DFT results

V₂LiS₄ in Pnnm, No. 58
functional: DFT-r2SCAN
net magnetic moment μ: 0.00 Bohr magnetons per atom

RuKF₅ in C2/m, No. 12
functional: DFT-r2SCAN
net magnetic moment μ: 0.00 Bohr magnetons per atom

HgHf in P4/mmm, No. 123
functional: DFT-r2SCAN
cell volume per atom: 20.6 A^3/atom

gold (Au) in Im3̄m, No. 229
functional: DFT-r2SCAN
mass per unit volume: 18.48 g/cm^3
ΔE vs. competing phases: 24 meV/atom
Fermi-level density of states: 0.27 per eV per atom
expt.: Au (native gold, Fm-3m): density 19.3 g/cm³

In₂SiH₂Te₂ in Imm2, No. 44
functional: DFT-HSE06
calculated VBM–CBM gap: 2.00 eV

dicalcium ferrite (Ca₂Fe₂O₅) in Ima2, No. 46
functional: DFT-r2SCAN
cell volume per atom: 12.3 A^3/atom
expt.: Ca2Fe2O5 (Pnma): volume 12.38 Å³/atom (diffraction)

AlCmO3 in R-3c, compare: elements
functional: DFT (LDA)
V_0 (LDA): 10.14 A^3/atom
formation energy in the local density approximation: -3.513 eV per atom
LDA max. site moment: 6.26 μ_B

Fe₂BaKO₆ in P4/mmm, No. 123
functional: DFT-r2SCAN
net magnetic moment μ: 0.80 Bohr magnetons per atom

KBaRe2O6 in P4/mmm, no spin
functional: DFT-r2SCAN
rigidity modulus: 104 GPa
elastic modulus: 268 GPa

CrFeBr₄ in P2₁/c, No. 14
functional: r2SCAN+U+rVV10
mass per unit volume: 4.57 g/cm^3

U2TaC3 in P63/mmc
functional: DFT-r2SCAN
E_f: -0.46 eV per atom

Fe₂Rb₃Cl₈ in Amm2, No. 38
functional: r2SCAN+U+rVV10
remark: the magnetic order is undecided
net magnetic moment μ: 0.08 Bohr magnetons per atom